| compound | space group | system | expt. | functional | remark | result |
|---|---|---|---|---|---|---|
| Ba3 O1 S2 | P-3m1, No. 164 | P-3m1-ordered, unlike-pair fraction 17% | - | r2SCAN+D3(BJ)-ATM | - | calculated E_gap 2.43 eV |
| Hf1 S4 Se2 Ti2 | Cm, No. 8 | at a pressure of 8 GPa | - | r2SCAN+D3(BJ) | - | calculated E_gap 0.00 eV |
| Li2 Rb2 S4 Zr1 | C2, No. 5 | - | - | optB88-vdW | doubtful: it includes the strain energy of another functional's geometry | relative energy taking the C222 atomic ordering with 100% unlike-species pairs as zero 114.5 meV per atom |
| Ag4 Ga4 S6 Se1 Te1 | P1, No. 1 | - | - | optB88-vdW | - | harmonic mean of the directional hole effective masses 0.353 m₀ |
| MgHg2ZnS4 | R3m | - | - | WC | - | electron effective mass m* 0.09 m₀ |
| As1 In1 P1 Sb1 | R3m, No. 160 | at a pressure of 4 GPa | - | r2SCAN+rVV10 | - | density of states within about 0.2 eV of the Fermi energy 0.200 states/eV per atom; average v_F 5.842 10⁵ m/s |
| Al1 N1 Se1 Zn1 | R3m, No. 160 | - | - | DFT-PBEsol | - | V/N 15.5 A^3/atom |
| C2H2N6O4 | P21/c | - | - | DFT (LDA) | doubtful | electron effective mass m* 7.82 m₀ |
| C1 S2 Ta1 V1 | P3m1, No. 156 | - | - | r2SCAN+D3(BJ) | - | calculated E_gap 0.00 eV |
| chalcopyrite CdSiAs2 | I-42d | -1% uniaxial strain along [001] | unstrained CdSiAs2 (I-42d): band gap 1.52 eV | BLYP | - | calculated lowest direct band-gap energy E_dir 0.615 eV |
| WC-type RuB | - | - | - | DFT-PBEsol | - | density of states within about 0.2 eV of the Fermi energy 0.271 states/eV per atom; average v_F 6.691 10⁵ m/s |
| Ca1 Cu2 Se2 | P-3m1, No. 164 | - | - | PET-OMAD-S (machine-learned potential) | - | V/N 18.8 A^3/atom |
| Co1 In3 | P4_2/mnm, No. 136 | -0.8% (100) biaxial strain | - | DFT (LDA) | - | density of states within about 0.4 eV of the Fermi energy 0.461 states/eV per atom |
| As1 C1 Hf2 | P6_3/mmc, No. 194 | - | - | vdW-DF-cx | - | density of states within about 0.2 eV of the Fermi energy 0.557 states/eV per atom |
| C14H4Br10 | P-1 | at 1 GPa | - | HSE06+D3 | - | calculated lowest direct band-gap energy E_dir 3.738 eV; harmonic mean of the directional hole effective masses 1.866 m₀ |
| BaMn2As2O | P4/mmm | spins 120° spiral | - | DFT-PBEsol | - | density of states within about 0.4 eV of the Fermi energy 0.621 states/eV per atom; maximum site-projected spin moment 3.013 μ_B; energy relative to the solution from a ferromagnetic initial guess 21.13 meV per Mn atom |
| Co2Ni3 | I4/mmm | on the lattice of Rh2Ni3 | - | revTPSS | - | magnetic moment 1.14 μ_B/atom |
| PdPt3Se8 | R-3 | +0.8% biaxial strain in the (0001) plane | - | DFT-r2SCAN | - | lattice constant a 8.853 angstrom; c-axis lattice parameter 10.57 angstrom; calculated density 9.191 g/cc; average distance from each atom to its closest neighbor 2.550 angstrom; smallest first-neighbour distance of selenium 2.538 angstrom; maximum first-shell bond length around selenium 2.870 angstrom |
| Al1 Ga2 Sb3 | Cm, No. 8 | - | - | DFT-r2SCAN | - | formation enthalpy -0.23 eV atom⁻¹ |
| CuAgCdGeSe2Te2 | P1 | -1% uniaxial strain along [010] | - | DFT-PBEsol | - | strain energy per atom 0.252 meV per atom; applied uniaxial stress (σ > 0 for tension) -0.294 GPa |
| Ba1 Mn4 P4 Y1 | P4/mmm, No. 123 | at a pressure of 3 GPa | - | HSE12s | - | calculated E_gap 0.00 eV |
| B1 Co2 | I4/mcm, No. 140 | +2.4% (001) biaxial strain | unstrained B1 Co2 (tetragonal CuAl2-type, I4/mcm): ordered moment 0.8 μB (for Co) | DFT-PBEsol | - | density of states within about 0.2 eV of the Fermi energy 1.273 states/eV per atom; spin polarisation near the Fermi level -53.29 %; maximum site-projected spin moment 0.933 μ_B; magnetocrystalline anisotropy energy E_MCA (positive favors an easy axis) -0.074 meV per atom; uniaxial magnetocrystalline anisotropy constant K_u (positive for easy axis) -1.384 MJ/m³; orbital moment of the most magnetic element 0.035 μ_B |
| FePdSe4 | P-1 | - | - | PET-OMat-S (machine-learned potential) | - | V/N 18.2 A^3/atom |
| Hf2MnAu9 | P4/mmm | - | - | DFT-PBEsol | - | formation enthalpy -0.15 eV atom⁻¹ |
| Pt6 Ta7 | R-3m, No. 166 | -1.5% uniaxial deformation along [11-20] | - | EAM (force field) | - | strain energy per atom 1.730 meV per atom; applied uniaxial stress (σ > 0 for tension) -2.108 GPa |
| Br6 Ce1 Cs2 | P-3m1, No. 164 | keeping the Cs2CeCl6 lattice | - | DFT-HSE06 | - | calculated lowest direct band-gap energy E_dir 2.761 eV; isotropic shear modulus μ (Hill approximation) 9.17 GPa; polycrystalline Young's modulus (Hill) 24.34 GPa; elastic modulus C11 38.68 GPa; elastic modulus C12 17.10 GPa; elastic modulus C13 15.40 GPa |
| Ti3Co3NiPtAl2 | Cm | - | - | DFT-PBEsol | - | calculated E_gap 0.00 eV |
| CdSn4S2Te3 | I4/mmm | on the lattice of PbSn4S2Te3 | - | DFT-r2SCAN | - | density of states within about 0.2 eV of the Fermi energy 0.212 states/eV per atom |
| C16H8N2 | P-1, No. 2 | at a pressure of 2 GPa | - | DD-r2SCANH | - | calculated E_gap 2.58 eV |
| Ta3WTi2C6 | P-3m1 | -0.5% uniaxial strain along [11-20] | - | MACE-MPA-0 (machine-learned potential) | - | strain energy per atom 0.381 meV per atom; applied uniaxial stress (σ > 0 for tension) -2.272 GPa |
| Pb2S3 | R-3 | - | - | r2SCAN+rVV10 | - | calculated density 6.319 g/cc; average distance from each atom to its closest neighbor 2.693 angstrom; lattice constant a 6.903 angstrom; c-axis lattice parameter 19.51 angstrom; mean distance between the sulfur site and the 3 closest atoms 2.731 angstrom |
| Al1 Fe1 Ga4 | I4/mcm, No. 140 | - | - | TASK | - | magnetic moment 0.27 μ_B/atom |